LAK run on Ba₂ZrSnO₆ [P4/mmm], Nb atom occupying a Zr lattice site (Nb_Zr), substituted fraction x = 1/4 (remark: doubtful: it includes the strain energy of another functional's geometry) finished: substitution energy = 2.96 eV
PET-OMAD-S (machine-learned potential) run on rhodium (Rh), (111) slab, 6.5 Å thick finished: surface energy γ = 2.13 J/m2
GGA-PBEsol run on RuCu (101̄0) surface [R3̄m], 4.5 Å thick finished: density of states within about 0.2 eV of the Fermi energy = 1.585 states/eV per atom
GGA-PBE run on rhombohedral lanthanum aluminate, Cd atom occupying an Al lattice site (Cd_Al), substituted fraction x = 1/8 (remark: doubtful: it includes the strain energy of another functional's geometry) finished: substitution energy = 8.08 eV
GGA-PBE run on galena (PbS) [Fm-3m], (001) surface, 15.1 Å film finished: EA = 3.53 eV [experiment: PbS (Fm-3m): electron affinity = 4.6 eV (300 K)]
PBEsol+D3(BJ) run on β-H₂CdO₂ finished: atomic volume = 9.2 Å³/atom [experiment: H2CdO2 (Cm): volume = 9.85 Å³/atom (diffraction)]
PBE+D3(BJ) run on InGa3TeSe3 [P3m1], neutral Ga vacancy (next to 1 Ga and 3 Se), under -0.75% of biaxial strain in the (0001) plane (on the ordered crystal's own axes), 32-atom cell finished: computed electronic gap between occupied and empty levels = 0.000 eV
r²SCAN run on ZrTe2 [P-3m1], sheet, 3 layers finished: work function = 5.00 eV
LDA run on NbMoS₂Se₂ [P6̄m2], Bi atom occupying a Mo lattice site (Bi_Mo), substituted fraction x = 1/4 (remark: doubtful: it includes the strain energy of another functional's geometry) finished: substitution energy = 4.99 eV
HSE06@PBE run on Pb₅Se₄Te [C2/m] finished: computed VBM–CBM gap = 0.65 eV
PBE+D3(BJ) run on SnMoS4 [P-6m2] finished: elastic stiffness c11 = 184.4 GPa, elastic stiffness c12 = 57.74 GPa, elastic stiffness c13 = 9.43 GPa, elastic stiffness c33 = 51.01 GPa, elastic stiffness c44 = -4.76 GPa
WC run on HfTiO4 [P2/c] finished: computed VBM–CBM gap = 2.65 eV [experiment: HfTiO4 (orthorhombic, Pbcn): optical gap = 3.42 eV (film, as deposited, indirect allowed transition, XPS Hf:Ti 0.48:0.52, optical absorption)]
GGA-PBE run on HfTi₂N₃ [I4/mmm] finished: bulk modulus = 262 GPa
r²SCAN run on RuPt (100) surface [Pmn2₁], 8.2 Å thick finished: density of states within about 0.2 eV of the Fermi energy = 1.365 states/eV per atom
LDA run on wurtzite AlP [P63mc], (10-10) surface, 6.7 Å film finished: surface energy γ = 0.96 J/m2
GGA-PBE run on PdSn [Pnma], (100) surface, 9.3 Å film finished: mean nearest-neighbor separation = 2.705 Å, slab thickness between the outermost nuclei = 8.351 Å, minimum interatomic distance = 2.659 Å
GGA-PBE run on PtNiSi2 [Pmn21], (100) surface, 7.0 Å film finished: work function = 4.82 eV
GGA-PBE run on LiSi₂N₃ [Cmc2₁] (remark: doubtful: it includes the strain energy of another functional's geometry) finished: formation energy = -1.17 eV/atom
GGA-PBE run on Ti3V2Si3 [P63/mcm] finished: density of states within about 0.4 eV of the Fermi energy = 0.679 states/eV per atom
PBEsol+D3 run on fluorite-type Al₂Cu (110) surface, 8.1 Å thick (remark: doubtful) finished: density of states within about 0.2 eV of the Fermi energy = 0.531 states/eV per atom
GGA-PBEsol run on rock-salt yttrium nitride (001) surface, 7.4 Å thick (remark: doubtful: it includes the strain energy of another functional's geometry) finished: surface energy γ = 1.17 J/m2
r²SCAN run on CoAl [R-3m], (10-10) surface, 6.2 Å film finished: magnetic moment = 0.56 μB per atom
PBE+D3(BJ) run on tantalum disulfide (TaS₂) [R3̄m] finished: atomic volume = 18.8 Å³/atom [experiment: TaS2 (Fmm2): volume = 35.06 Å³/atom (diffraction)]
PET-OMat-S (machine-learned potential) run on Sc6InSnC2 [Fm-3m] finished: transverse wave speed cT in a polycrystalline solid = 4.155 km s⁻¹, Debye temperature from elastic constants = 512.5 K
MACE-MPA-0 (machine-learned potential) run on AgGaO2 [P3m1] finished: lowest zone-center optical phonon frequency (negative if imaginary) = 13.97 cm^-1
MEAM (force field) run on fcc titanium finished: atomic volume = 17.6 Å³/atom [experiment: Ti (P63/mmc): volume = 17.66 Å³/atom (diffraction)]
SCAN run on KB₃H₃ [Fm3̄m] finished: atomic volume = 11.9 Å³/atom [experiment: volume = 12.33 Å³/atom (diffraction)]
r²SCAN+D3(BJ) run on AlB3N2P2 [Cm], sheet, 1 layer finished: VBM depth below vacuum = 5.47 eV
GGA-PBEsol run on MgCuAs [P4/nmm] finished: density of states within about 0.4 eV of the Fermi energy = 0.094 states/eV per atom
GGA-PBEsol run on zinc-blende GaN [F-43m] finished: unit-cell parameter a = 4.499 Å [experiment: a = 4.52 Å (β)]
GGA-PBE run on cesium oxide (Cs₂O) [R3̄m], (112̄0) slab, 8.5 Å thick finished: computed minimum vertical band gap = 0.631 eV [experiment: bulk Cs2O (R-3m): smallest direct gap = 2.2 eV (powder, 4.2 K, optical absorption)]
r²SCAN+rVV10 run on aluminum niobate (AlNbO₄) [Cmc2₁] finished: computed VBM–CBM gap = 3.43 eV